{"compound": "ZnV2O6 (zinc metavanadate)", "space_group": "C2, monoclinic", "system": "under uniaxial strain of -3% in the [100] direction, other dimensions fixed", "method": "DFT (LDA)", "theoretical VBM–CBM gap [eV]": 2.56, "experiment": "ZnV2O6 (C2): optical gap 2.09 eV (from a Tauc plot for an indirect gap, at an unstated temperature, by diffuse reflectance, on a powder)"}
{"compound": "EuNi2Ga", "space_group": "P63/mmc", "method": "DFT-HSE06", "theoretical VBM–CBM gap [eV]": 0.00}
{"compound": "Fe3Au5CoNi", "space_group": "Pm, monoclinic", "method": "WC", "net magnetization [Bohr magnetons per atom]": 1.13}
{"compound": "Pt5Zn", "space_group": "P4/mmm", "method": "DFT-r2SCAN", "mass density [g/cm³]": 19.30, "⟨dNN⟩ [Å]": 2.719, "cell length a [Å]": 2.776, "lattice parameter c [Å]": 11.62, "avg. NN distance at the Zn site (12 neighbors) [Å]": 2.700}
{"compound": "K2CdSiSe4", "space_group": "I-42m, tetragonal", "method": "DFT-r2SCAN", "remark": "without LO-TO splitting", "top zone-centre optical mode [1/cm]": 428}
{"compound": "Fe2Mn3Pt2Ni", "space_group": "Pmm2", "system": "+1.5% biaxial strain in the (001) plane", "method": "DFT-PBEsol", "cell length a [Å]": 2.932, "b-axis lattice constant [Å]": 5.789, "lattice parameter c [Å]": 5.816, "mass density [g/cm³]": 12.20, "⟨dNN⟩ [Å]": 2.468, "shortest Pt–neighbor distance in the first coordination shell [Å]": 2.597}
{"compound": "Ba2NCl", "space_group": "R-3m, rhombohedral", "method": "DFT-r2SCAN", "remark": "without LO-TO splitting", "top zone-centre optical mode [1/cm]": 364}
{"compound": "La8Al2Sb2SeS3", "space_group": "C2/m", "method": "PET-OMat-S (machine-learned potential)", "E_form [eV/atom]": -1.36}
{"compound": "NiAuCo3In", "space_group": "P-6m2, hexagonal", "method": "WC", "electronic DOS in a window of about ±0.2 eV centered on the Fermi energy [states/eV per atom]": 1.279, "degree of spin polarisation around EF [%]": -68.12, "highest spin moment of any atom [Bohr magnetons]": 1.708}
{"compound": "Ga2SSeTe", "space_group": "Pm, monoclinic", "method": "r2SCAN+D3(BJ)", "E_form [eV/atom]": -0.55}
{"compound": "C18H16N4O2", "space_group": "P-1, triclinic", "system": "at p = 6 GPa", "method": "GLLB-SC", "conduction-band effective mass [m₀]": 4.02}
{"compound": "NbTaGe", "space_group": "I4/mmm", "method": "DFT-PBEsol", "electronic DOS in a window of about ±0.2 eV centered on the Fermi energy [states/eV per atom]": 0.554}